NiSe in F-43m by HSE06 -> computed Eg 0.0 eV
AlBNP in P-6m2 by PBE+D3 -> volume per atom 15 Å3/atom
NaBiSSe in #109 by PET-OMAD-S+D3(BJ) (machine-learned potential) (remark: without LO-TO splitting) -> maximum zone-center phonon frequency (no LO-TO splitting) 228 1/cm
ZrTi7N4 in Cm, +2% biaxial strain in the (001) plane, other dimensions held by LDA -> electronic density of states near the Fermi level (within about 0.4 eV) 0.556 states/eV per atom
SnSSe in P3m1, on the lattice of ZrSSe by PET-OMAD-S+D3(BJ) (machine-learned potential) -> C44 16.59 GPa
TiO2 in #180, -2% biaxial strain in the (10-10) plane by PBE -> lowest optical phonon frequency at Γ (imaginary shown as negative) -48.89 1/cm, ε∞ (isotropic average) 3.656, long-wavelength refractive index n∞ averaged over polarisation directions 1.912; vs experiment: unstrained TiO2 (P42/mnm): electronic permittivity 6.34 (average over crystal directions); unstrained TiO2 (phase not stated): refractive index 2.71 (polymorph)
antifluorite Li2S, +3.6% biaxial strain in the (110) plane by r2SCAN -> volume per atom 16 Å3/atom; vs experiment: unstrained Li2S (Fm-3m): volume 15.62 Å³/atom (diffraction)
LiGaS2 in #4 by PBEsol -> volume per atom 20 Å3/atom; vs experiment: LiGaS2 (Pna21): volume 19.90 Å³/atom (diffraction)